Computed values

Calculations on IrVI6 (space group P-31m) with HSE06 hybrid DFT yield a calculated least direct gap of 1.81 eV and a calculated band gap with spin-orbit coupling of 1.71 eV.
Calculations on FeMnY2O6 (space group P21/c, No. 14) with derived from the RPA on the spins' coupling (on r²SCAN+U's orbitals) yield a lead of the best antiparallel order over parallel spins by the RPA of 95 meV per magnetic atom.
With r2SCAN meta-GGA, we obtain for a (111)-oriented B2 ZnZr surface a work function of 3.90 eV.
With r2SCAN meta-GGA, we obtain for GaPtSr (space group Pnma, No. 62) (without spin polarization) a formation energy of -0.87 eV per atom.
With r2SCAN meta-GGA, we obtain for fluorite NpO2 a shear modulus of 70 GPa and a Young's modulus of 188 GPa.
Calculations on A-type Y2O3 with AFQMC on the volume (with the RPA's size correction) yield a bulk modulus by AFQMC of 147.3 GPa, a volume by AFQMC of 13.51 Å³ per atom and a correction by AFQMC to the volume of -0.1 %. In the lab, Y2O3 (Ia-3) shows a bulk modulus of 146 GPa (powder, equation of state) and a volume of 14.87 Å³/atom (diffraction).
Calculations on a (112)-oriented Cd4PtPd15 surface (space group P4/mmm, No. 123) with r2SCAN meta-GGA yield a surface energy of 1.52 J/m².
With r²SCAN+rVV10, we obtain for NiLiSbO4 (space group P4122, No. 91) a calculated least direct gap of 2.08 eV.
With r²SCAN+rVV10, we obtain for α-quartz SiO2 (space group P3221) a static dielectric constant of 4.5. When it is measured, the static permittivity is 4.52 (quartz).
With r2SCAN meta-GGA, we obtain for Li2SrSiTe4 (space group I-42m) a volume of 30.3 Å³ per atom.
Calculations on rock salt MgS (space group Fm-3m, No. 225) with diffusion Monte Carlo on cohesion (with LDA's fixed nodes, against r²SCAN+rVV10) yield a correction by diffusion Monte Carlo to the cohesive energy of -0.22 eV per atom.
With r2SCAN meta-GGA, we obtain for Sc5CS4 (space group I4/m, No. 87) a magnetic moment of 0.00 μB per atom.
Calculations on delta-NbH2 with the RPA on a second structure type (on r²SCAN's orbitals) yield a relative energy of the rutile form by the RPA of 247 meV per atom and an absolute RPA energy difference from the rutile form of 247 meV per atom.
Calculations on NaHoCl4 (space group P2/c) with r²SCAN+rVV10 yield a volume of 26.4 Å³ per atom.
With r2SCAN meta-GGA, we obtain for ZnBaOS (space group Cmcm, No. 63) (gap: HSE06, wavelength: 589, thickness: 500) a calculated Kane energy of the transition across the least direct gap of 1.24 eV.
With r2SCAN meta-GGA, we obtain for Ru3Mn (space group P63/mmc, No. 194) (without spin polarization) a bulk modulus of 330 GPa.